Simulation summary

With PW91, we obtain for MgZn3Cd2O6 (Cm) (+2% biaxial strain in the (100) plane) a volume of 14 Å³ per atom.
With GGA-PBEsol, we obtain for Al4NAs2Sb (Pmm2) a volume of 20 Å³ per atom.
Calculations on L12 Pt3Ga (Pm-3m) (on the lattice of Pt3Al) with GGA-PBEsol yield a density of states within about 0.2 eV of the Fermi level of 0.608 states/eV per atom and a mean Fermi velocity of 3.609 10⁵ m/s.
Calculations on HfNiSi<sub>2</sub> (Pmma) (at 3 GPa) with GGA-PBE yield a lattice constant a of 7.143 Å, a lattice constant b of 3.546 Å, a lattice constant c of 4.713 Å, a density of 8.163 g/cm³, a mean distance to the nearest neighbour of 2.440 Å and a shortest distance from Si to its first shell of neighbours of 2.308 Å.
With MACE-MPA-0 (machine-learned potential), we obtain for TiMoN<sub>2</sub> (P-6m2) an elastic constant C44 of 103.7 GPa, a Poisson's ratio (Hill average) of 0.287, a longitudinal speed of sound in a polycrystal of 7.791 km/s, a transverse speed of sound in a polycrystal of 4.261 km/s and an elastic Debye temperature of 661.7 K.
Experimentally, unstrained MnGa2Se4 (I-4) has a volume of 24.76 Å³/atom (diffraction). Calculations on MnGa2Se4 (I-42m) (-2.4% biaxial strain in the (001) plane) with GGA-PBE yield a volume of 25 Å³ per atom.
With LDA, we obtain for Co<sub>2</sub>PtSi<sub>6</sub> (Immm) a density of states within about 0.2 eV of the Fermi level of 0.273 states/eV per atom.
Calculations on LiAg<sub>2</sub>Sb (Fm-3m) with SevenNet-l3i5 (machine-learned potential) yield an energy of formation of -0.2 eV per atom.
Calculations on CsI (Fm-3m) (+3% biaxial strain in the (001) plane) with PET-MAD-S 1.6 (machine-learned potential) yield an energy relative to the unstrained cell of 6.812 meV/atom and a mean in-plane stress, positive in tension of 0.565 GPa.
As measured, In2O3 (R-3c) has a highest zone-centre phonon of 590 cm⁻¹ (the highest Raman-active mode, of Eg symmetry, at room temperature, by Raman scattering, on a powder). With GGA-PBE, we obtain for corundum-type indium(III) oxide (R-3c) (biaxial ε<sub>∥</sub> = +1%, (0001) plane) (remark: without LO-TO splitting) a top optical phonon of 554 cm⁻¹.
With PW91, we obtain for SiGe (Pm) (uniaxial [010] strain of +1.6%, laterally clamped) (remark: doubtful: the gap is so narrow that the bands may be inverted) a hole mass (harmonic mean over directions) of 0.134 m_e.
As measured, unstrained MgFe2O4 (cubic, Fd-3m) has a density of 4.52 g/cm³. Calculations on magnesium ferrite (I4<sub>1</sub>/amd) (-0.8% [100] uniaxial strain) with GGA-PBEsol yield a lattice constant c of 8.633 Å, a density of 4.444 g/cm³, a mean distance to the nearest neighbour of 1.987 Å, a shortest distance from O to its first shell of neighbours of 1.980 Å, a longest distance from O to its first shell of neighbours of 2.058 Å and a mean transverse strain of 0.234 %.